DFT results

At the rev-vdW-DF2 level, a sheet of α-SnSe (Pnma) (1 layer) shows a mean nearest-neighbour (NN) spacing of 2.722 Å, a height difference Δz between the highest and lowest atoms of 2.805 Å, a unit-cell edge length a of 4.268 Å and a unit-cell edge length b of 4.346 Å. At the DFT (PBEsol) level, the VNiSi (110) surface (F-43m) (5.7 Å thick film) shows a mean nearest-neighbour (NN) spacing of 2.299 Å, a z_max − z_min of the slab's atomic positions of 3.936 Å and a shortest nearest-neighbor distance of 2.265 Å. According to rev-vdW-DF2, a tantalum dopant on a niobium site in NbSnS2Se2 (P3m1) (1 out of 4) has an energy of substitution of 0.06 eV. At the PET-MAD-S 1.6 (machine-learned potential) level, TaReSi4 (C2/m) shows a shear modulus (VRH average) of 155.2 GPa and a VRH Young's modulus of 360.1 GPa. At the LAK level, a neutral vacancy on the hydrogen sublattice in Li2PtH4 (I4/mmm) (28-site supercell, all Δμ = 0 relative to the elemental phases) (remark: doubtful: it includes the strain energy of another functional's geometry) shows an E_f of 1.28 eV. According to PET-MAD-S 1.6 (machine-learned potential), LaB6 (Pm-3m) has an E_form of -0.61 eV/atom. As measured, it has a formation enthalpy of -400 kJ/mol (cubic hexaboride). According to DFT (PBEsol), the NiCoO2 (11-20) surface (R-3m) (8.3 Å thick film) has a density of states within about 0.2 eV of the Fermi energy of 0.725 states/eV per atom. According to DFT (PBEsol), the KNa2AsO4 (100) surface (I-42m) (8.6 Å thick film) has an E_surf of 0.55 J m-2. According to DFT-LDA, CdMgAl3GaO8 (R3m) has a V/N of 10.0 Å³ per atom. At the DFT (PBEsol) level, CdZnSnGeO6 (R3) (remark: doubtful: it relaxed to a cell whose proportions differ from the given one's by over 8%) shows an electron band mass of 0.16 m_e. According to DFT-LDA, the monoclinic CoGe (100) surface (11.6 Å thick film) (remark: doubtful: it includes the strain energy of another functional's geometry) has an E_surf of 2.12 J m-2. According to DFT (PBE), InAlN2 (Pmn21) has a unit-cell edge length a of 3.323 Å, a unit-cell edge length b of 5.899 Å, a c of 5.337 Å, a density of 5.391 g cm⁻³, a mean nearest-neighbour (NN) spacing of 1.962 Å and an average distance between In and its 4 nearest neighbours of 2.161 Å. According to HSE06@PBE, the (001) surface of stishovite (SiO2) (P42/mnm) (5.4 Å film) has a theoretical band gap E_g of 6.17 eV. Experimentally, bulk SiO2 (P42/mnm) has an optical gap of 8.75 eV (single crystal, 290 K, optical absorption threshold). At the r2SCAN meta-GGA level, a vanadium dopant on a tantalum site in HfTa2C3 (C2/m) (1 out of 10) shows a density of states within about 0.4 eV of the Fermi energy of 0.286 states/eV per atom. At the DFT (PBEsol) level, the bronze-phase TiO2 (110) surface (3.6 Å thick film) shows an ionization potential (IP) of 7.54 eV. In the lab, TiO2 (P42/mnm) shows an ionisation energy of 8 eV ((110) face). According to DFT (PBEsol), the NaGa4 (100) surface (I4/mmm) (8.4 Å thick film) has a theoretical band gap E_g of 0.00 eV. At the PBE0@PBE level, zinc-blende SiGe shows a theoretical band gap E_g of 1.71 eV. Measurements on Si0.5Ge0.5 (alloy, amorphous) find an optical gap of 1.43 eV (film, hydrogenated a-Si,Ge:H, about 50 at.% Ge, magnetron sputtered, Tauc plot). According to vdW-DF2, the Mn2CoPd (110) surface (P4/mmm) (4.1 Å thick film) has a WF of 4.61 eV. According to optB88-vdW, the (11-20) surface of AlHfN2F (P-6m2) (10.0 Å film) has a theoretical E_g (direct) of 0.436 eV. According to SevenNet-0 (machine-learned potential), an antimony dopant on a selenium site in ZrSSe (P-6m2) (1 out of 8) (remark: doubtful: it includes the strain energy of another functional's geometry) has an energy of substitution of 2.22 eV. According to DFT (PBEsol), Co2PAs (Pmn21) has a lowest zone-centre optic mode frequency (negative when imaginary) of 141.0 cm^-1. At the PET-OMat-S (machine-learned potential) level, the Co2NiSi6 (100) surface (Immm) (5.6 Å thick film) shows an E_surf of 1.58 J m-2. According to DFT (PBE), a neutral silicon antisite on the germanium site in Co4GeSi3 (R3) (32-site supercell, all Δμ = 0 relative to the elemental phases) (remark: doubtful: it includes the strain energy of another functional's geometry) has an E_f of -1.05 eV. At the DFT-LDA level, K substituting for Ba in BaGe (Cmcm) (1 in 16) shows a density of states within about 0.4 eV of the Fermi energy of 0.428 states/eV per atom.